Computed values

We ran r2SCAN meta-GGA on tetragonal KInSe₂ (I4̄m2) and found that its heat of formation is -1.07 eV per atom.

We ran DFT-LDA on karrooite (MgTi₂O₅) (Cmcm) (remark: doubtful: it includes the strain energy of another functional's geometry) and found that its heat of formation is -3.40 eV per atom. In experiments on MgTi2O5 (Cmcm), the formation enthalpy is -2509 kJ/mol (298 K, NIST-JANAF thermochemical tables).